Calculated properties

Calculations on bismuth dioxide in P4₂/mnm (relaxed from Imma) with WC (remark: doubtful: it includes the strain energy of another functional's geometry) yield an energy relative to the fluorite phase of -60.01 meV per atom. With r²SCAN+rVV10, we obtain for PZT 50/50 in P4mm (+1.2% (001) biaxial strain) a computed band gap Eg of 2.08 eV. Calculations on Pd3PtAl3Ge in R3 (+1.6% biaxial strain in the (0001) plane) with r²SCAN yield an electronic density of states near the Fermi level (within about 0.2 eV) of 0.225 states/eV per atom. With GGA-PBE, we obtain for HfGeSi₂O₈ in P3m1 (under 1.5 GPa) a computed minimum vertical band gap of 3.843 eV. Calculations on BTaC2 in R3m with MACE-MPA-0 (machine-learned potential) (remark: doubtful: it relaxed to a cell whose proportions differ from the given one's by over 8%) yield an atomic volume of 9.8 Å³/atom. With MACE-MPA-0 (machine-learned potential), we obtain for Pb₆SiO₈ in P6₃mc a ΔEf of -1.62 eV/atom. Calculations on NaInI₂O₆ in Pc (+1.5% equibiaxial strain in (001), other strain components zero) with HSE06@PBE yield a computed band gap Eg of 1.71 eV. With GGA-PBEsol, we obtain for Pt₂GeSi in P4/mmm a ΔEf of -0.21 eV/atom. Calculations on K2NiF4-type distrontium ruthenate (-0.8% (001) biaxial strain) with GGA-PBE yield an electronic density of states near the Fermi level (within about 0.2 eV) of 0.465 states/eV per atom, a spin polarisation of the electronic states near the Fermi level of 9.41 %, a largest atomic spin magnetic moment of 0.182 μB, a strain energy Es of 1.756 meV per atom and a mean biaxial stress (tension positive) of -2.577 GPa. Calculations on CoRu3AgCd3 in P4mm with r²SCAN yield an electronic density of states near the Fermi level (within about 0.2 eV) of 0.660 states/eV per atom, a spin polarisation of the electronic states near the Fermi level of 19.18 % and a largest atomic spin magnetic moment of 2.082 μB. Calculations on PbAl2HfO6 in P4/mmm with HSEsol yield a computed band gap Eg of 3.17 eV. Calculations on beta-magnesium pyrophosphate in C2/m with LDA yield a direction-averaged hole mass mh (harmonic mean) of 2.121 m0. With WC, we obtain for Ga2AlN3 in P3m1 (P3m1 order with 33% unlike pairs) (remark: doubtful: it includes the strain energy of another functional's geometry) a ΔEf of -0.81 eV/atom. With GGA-PBEsol, we obtain for MgGeNP in P3m1 (uniaxial [112̄0] strain of +2%) an average transverse strain of -0.441 %. With r²SCAN, we obtain for Zn₂SeTe in P3m1 a lowest optical phonon frequency at Γ (imaginary shown as negative) of 48.01 1/cm. Calculations on β-NiZn in Pm3̄m with SevenNet-l3i5 (machine-learned potential) yield an atomic volume of 12.0 Å³/atom. In experiments on it, the volume is 12.30 Å³/atom (diffraction). Calculations on Co₃Bi₄O₆F₆ in P1 with PBE+U yield a unit-cell edge length a of 7.165 angstrom, a b-axis lattice constant of 7.168 angstrom and a c lattice constant of 7.169 angstrom. With LAK, we obtain for hafnium germanate in P2₁/c a direction-averaged hole mass mh (harmonic mean) of 1.855 m0. Calculations on Cu₂Ge₂Se₃Te in Pm (with the lattice vectors of Sn₂Ge₂Se₃Te) with rev-vdW-DF2 yield a mean nearest-neighbor separation of 2.578 angstrom and an avg. 1NN shell distance (Cu site) of 2.776 angstrom. Calculations on CdZnTe₂ in P4̄m2 with bond-order (force field) yield an atomic volume of 30.6 Å³/atom. With PET-OMAD-S (machine-learned potential), we obtain for cubic strontium titanate in Pm3̄m (+0.8% (001) biaxial strain) an atomic volume of 11.9 Å³/atom. In the lab, unstrained SrTiO3 (Pm-3m) shows a volume of 11.91 Å³/atom (diffraction). With LDA, we obtain for FeCoPt in I4mm a total magnetic moment per atom of 1.55 μB per atom. Calculations on Li2AuGe in F-43m with GGA-PBE yield an atomic volume of 15.2 Å³/atom. When it is measured, the volume is 14.68 Å³/atom (diffraction). With PET-OMat-S+D3(BJ) (machine-learned potential), we obtain for InAl3N4 in P3m1 a ΔEf of -1.09 eV/atom. Calculations on BaAs₂ in P6/mmm with r²SCAN (remark: doubtful) yield a mean Fermi speed of 3.668 10⁵ m/s. Calculations on a free-standing 2D crystal of InGaSe₂ with GGA-PBE yield a unit-cell edge length a of 3.939 angstrom, a mean nearest-neighbor separation of 2.592 angstrom, a height difference Δz between the highest and lowest atoms of 5.125 angstrom, a shortest center-to-vertex distance in the Ga coordination polyhedron of 2.541 angstrom and a longest Ga bond length in the first coordination shell of 2.644 angstrom. Calculations on Ta₇Cr₃B₈ in P6/mmm with GGA-PBE yield a largest atomic spin magnetic moment of 0.000 μB. With GGA-PBEsol, we obtain for zinc-blende cupric oxide an atomic volume of 11.1 Å³/atom. Experimentally, CuO (C2/c) has a volume of 10.13 Å³/atom (diffraction). With PET-OMAD-S (machine-learned potential), we obtain for niobium carbide in P6₃/mmc (with the lattice vectors of NbN) a C44 of 171.7 GPa, a Poisson's ratio (Hill) of 0.281, a polycrystalline longitudinal sound velocity of 8.822 km s⁻¹, a shear sound speed (polycrystalline) of 4.868 km s⁻¹ and a Debye characteristic temperature from elastic data of 733.4 K. Measurements on unstrained NbC (Fm-3m) find a Debye temperature of 761 K (calorimetric, per gram-atom basis, average or preferred value, low-temperature heat capacity). Measurements on unstrained NbC (cubic, Fm-3m) find a Poisson's ratio of 0.22 (293 K). Calculations on MnPt₅Ni₆ in P4/mmm (-2% (001) biaxial strain) with PET-OMat-S (machine-learned potential) yield a strain energy Es of 8.408 meV per atom and a mean biaxial stress (tension positive) of -5.357 GPa. Calculations on PtNi₃ in R3̄m (spin-polarized, FM) with GGA-PBE yield a total magnetic moment per atom of 0.58 μB per atom. Experimentally, Ni0.75Pt0.25 (alloy) has a saturation moment per atom of 0.44 μB. Calculations on Ca₂Hg₃Ge in R3̄m (uniaxial [112̄0] strain of +2%) with GGA-PBE yield an electronic density of states near the Fermi level (within about 0.2 eV) of 0.487 states/eV per atom, a strain energy Es of 1.192 meV per atom and a uniaxial normal stress (compression negative) of 0.698 GPa.